At the PBE+D3 level, BaGaGeH (No. 156) (+1.5% isotropic strain within the (11$\bar{2}$0) plane) (remark: without LO-TO splitting) shows a highest zone-center phonon of 1079 cm-1.

At the LDA level, a nanosheet of HfSSe (+1.6% uniaxial strain along the shortest lattice vector, other dimensions fixed) (remark: without LO-TO splitting) shows a highest zone-center phonon of 310 cm-1.

At the rVV10 level, Se$_4$TaW (No. 164) (remark: without LO-TO splitting) shows a highest zone-center phonon of 279 cm-1.

At the LDA level, Al$_2$LaO$_6$Y (No. 123) (remark: without LO-TO splitting) shows a highest zone-center phonon of 819 cm-1.

Experiment gives SSeW (Janus 2H-type monolayer, P3m1) a highest zone-centre phonon of 423 cm⁻¹ (monolayer, 10 K, Raman). At the PBE+D3(BJ) level, SSeW (No. 164) (strained +1.5% in shear between [1$\bar{1}$00] and [11$\bar{2}$0]) (remark: without LO-TO splitting) shows a highest zone-center phonon of 421 cm-1.

According to SevenNet-l3i5 (machine-learned potential), ordered Mg$_{0.25}$Cd$_{0.5}$Zn$_{0.25}$O (No. 156) (remark: without LO-TO splitting) has a highest zone-center phonon of 557 cm-1.

At the MACE-MPA-0 (machine-learned potential) level, Ag$_2$Co$_3$ (No. 166) (remark: without LO-TO splitting) shows a highest zone-center phonon of 210 cm-1.

At the PET-OMat-S (machine-learned potential) level, Ag$_2$AuSn$_3$ (No. 65) (remark: without LO-TO splitting) shows a highest zone-center phonon of 108 cm-1.

At the PBE level, ordered PbSe$_{0.5}$Te$_{0.5}$ (No. 156) (remark: without LO-TO splitting) shows a highest zone-center phonon of 114 cm-1.

At the PET-OMAD-S (machine-learned potential) level, ordered Ge$_{0.75}$Si$_{0.25}$ (No. 187) (remark: without LO-TO splitting) shows a highest zone-center phonon of 443 cm-1.

As measured, unstrained BP (zinc blende, F-43m) has a highest zone-centre phonon of 794 cm⁻¹ (300 K, Raman scattering). At the PBEsol level, zinc-blende boron phosphide (No. 216) (+1.5% isotropic strain within the (001) plane) (remark: without LO-TO splitting) shows a highest zone-center phonon of 793 cm-1.

At the r²SCAN level, Hf2Ag (I4/mmm) (remark: without LO-TO splitting) shows a highest zone-center phonon of 162 cm-1.

When WS2 (P63/mmc) is measured, the highest zone-centre phonon is 438.3 cm⁻¹ (powder, 300 K, infrared reflectance). At the r2SCAN+D3(BJ)-ATM level, WS2 (P63/mmc) (remark: without LO-TO splitting) shows a highest zone-center phonon of 443 cm-1.

According to PET-OMAD-S (machine-learned potential), a sheet of WMoS4 (+1% biaxial strain in its plane) (remark: without LO-TO splitting) has a highest zone-center phonon of 446 cm-1.

At the SevenNet-l3i5 (machine-learned potential) level, RuCo2NiSi8 (P4/mmm) (remark: without LO-TO splitting) shows a highest zone-center phonon of 402 cm-1.

At the SevenNet-0 (machine-learned potential) level, ScYAl2O6 (R3) (remark: without LO-TO splitting) shows a highest zone-center phonon of 720 cm-1.

According to Stillinger-Weber (force field), ordered CdS$_{0.5}$Se$_{0.5}$ (No. 156) (-1.5% isotropic strain within the (0001) plane) (remark: without LO-TO splitting) has a highest zone-center phonon of 370 cm-1.

At the PBE level, CdCu3S3Se (Amm2) (remark: without LO-TO splitting) shows a highest zone-center phonon of 291 cm-1.

At the PET-MAD-S 1.6 (machine-learned potential) level, a nanosheet of Cl$_2$ORu (+2% equibiaxial in-plane strain) (remark: without LO-TO splitting) shows a highest zone-center phonon of 735 cm-1.

According to PBE, Cl$_3$RbV (No. 194) (+2.25% isotropic strain within the (0001) plane) (remark: doubtful: the run may have ended in a false, metastable or unconverged electronic or spin state; without LO-TO splitting) has a highest zone-center phonon of 475 cm-1.

When unstrained AgCl (Fm-3m) is measured, the highest zone-centre phonon is 119 cm⁻¹ (25 K, far-infrared reflection). According to PBEsol, NaCl-type silver(I) chloride (+0.75% uniaxial deformation along [110]) (remark: without LO-TO splitting) has a highest zone-center phonon of 119 cm-1.

At the PBEsol level, AlBiO4 (P3221) (remark: without LO-TO splitting) shows a highest zone-center phonon of 826 cm-1.

At the SevenNet-0 (machine-learned potential) level, Ag$_2$BaSe$_2$ (No. 139) (-1% isotropic strain within the (001) plane) (remark: without LO-TO splitting) shows a highest zone-center phonon of 149 cm-1.

At the PBE level, InN$_6$Sc$_5$ (No. 10) (remark: without LO-TO splitting) shows a highest zone-center phonon of 623 cm-1.